Calculated properties

wolframite indium tantalate, Hg dopant on an In site (Hg(In)), 1 in 8; r2SCAN+D3(BJ); theoretical widest gap near the Fermi level 3.377 eV; theoretical gap between filled and empty levels 0.334 eV
Sr2LaRh (#160); LDA; density of states within about 0.2 eV of the Fermi level 0.719 states/eV per atom; mean Fermi velocity 2.517 10⁵ m/s
CsKRhF6 (#156); HSE06; theoretical band gap 2.3 eV
YNi4Ga2Al (11-20) (#166), 10.0 Å film; PBEsol; surface energy 1.7 J/m²
SrC2 (C2/m); r2SCAN; volume 19 Å³ per atom; vs observed: SrC2 (I4/mmm): volume 19.09 Å³/atom (diffraction)
TiTa2W2Mo4 (100) (#12), 19.2 Å film; BEEF-vdW; density of states within about 0.2 eV of the Fermi level 0.698 states/eV per atom
Mg5Sc3 (#65), Ta dopant on a Sc site (Ta(Sc)) (14-fold site), 1 in 12; r2SCAN; substitution energy 1.7 eV
LaGaSe2 (Pmc21), neutral Ga-on-La antisite, 32-atom cell; r2SCAN; mean outward shift of the defect site's first shell of neighbours 0.010 Å; largest shift of a host atom 0.200 Å
Pt4Pd3 (010) (#71), 3.9 Å film; r2SCAN+SOC (remark: doubtful: it includes the strain energy of another functional's geometry); surface energy 1.9 J/m²
Pb5SnSe6 (#38); rev-vdW-DF2 (remark: doubtful); hole mass (harmonic mean over directions) 0.168 m_e
V4NiGa (100) (#65), 9.8 Å film; PBEsol; surface energy 2.5 J/m²
ZrTaW4 (P63mc); PET-OMat-S (machine-learned potential); shear modulus (Hill average) 69.11 GPa; Young's modulus (Hill average) 187.4 GPa; highest zone-centre vibration of the computed cell 268.6 cm⁻¹; energy of mixing from TaW2 and ZrW2 in the P63/mmc structure -2.166 meV/atom; Poisson's ratio (Hill average) 0.356; longitudinal speed of sound in a polycrystal 4.483 km/s
LaTlSeTe (11-20) (#160), 11.2 Å film; r2SCAN; ionization energy 4.4 eV
Nb2Zn3Ga (#166), Hf dopant on a Nb site (Hf(Nb)), 1 in 8; r2SCAN+SOC; substitution energy -0.1 eV
TiNbCN (#99); r2SCAN; lattice constant a 3.097 Å; lattice constant c 8.734 Å
barium zincate (100) (#62), 14.9 Å film; PBEsol; ionization energy 3.1 eV